Computed values

NaLaOS [P4/nmm, no. 129], lattice parameters set to LaAgOS values by DFT-PBEsol => mean distance to the nearest neighbour 2.497 Å, mean distance from the Na site to its 8 nearest neighbours 2.753 Å
ScGe2NbO6 [Amm2] by MACE-MPA-0 (machine-learned potential) => shear modulus (Hill average) 24.02 GPa, Young's modulus (Hill average) 65.23 GPa
MoTaAs2I2 [Cm, no. 8], uniaxial strain ∥ [010]: +1% by PBE+D3(BJ) => lattice constant a 12.83 Å, lattice constant b 3.524 Å, lattice constant c 6.047 Å, density 8.366 g/cm³, mean distance to the nearest neighbour 2.627 Å, shortest distance from Mo to its first shell of neighbours 2.549 Å
K3RbNa4S4 [P-43m] by DFT-PBEsol => density 2.023 g/cm³, mean distance to the nearest neighbour 3.025 Å, lattice constant a 7.029 Å, mean distance from the S site to its 8 nearest neighbours 3.044 Å
Ag3AsSe3 [R3c], +1% biaxial strain in the (0001) plane by DFT-PBEsol => volume 22.4 Å³ per atom [measured: unstrained Ag3AsSe3 (R3c): volume = 23.06 Å³/atom (diffraction)]
ZnPbTe2, 2D slab, in-plane ε_xx = ε_yy = +0.5% by AM05 (remark: doubtful) => ionization potential 5.38 eV
BaCaGa4O8 [Imm2], +2% biaxial strain in the (001) plane, other dimensions held by DFT-PBEsol => mean distance to the nearest neighbour 1.957 Å, shortest distance from Ga to its first shell of neighbours 1.855 Å, longest distance from Ga to its first shell of neighbours 1.862 Å
rock-salt TiN [Fm-3m] by DFT-PBE (remark: without LO-TO splitting) => highest zone-center phonon frequency 505 cm⁻¹